## L12 Fe3Pt
DFT (r2SCAN) results
cell volume per atom: 13.3 Å^3/atom
experimental value: volume = 12.97 Å³/atom (diffraction)

## Pb2AlNbO6 (Pmm2)
DFT (r2SCAN) results
cell volume per atom: 12.3 Å^3/atom

## orthorhombic AlAsBN (Pmm2, orthorhombic)
DFT (LDA) results
cell volume per atom: 12.0 Å^3/atom

## trigonal SiSn2 (P3m1, trigonal)
DFT (LDA) results
cell volume per atom: 29.1 Å^3/atom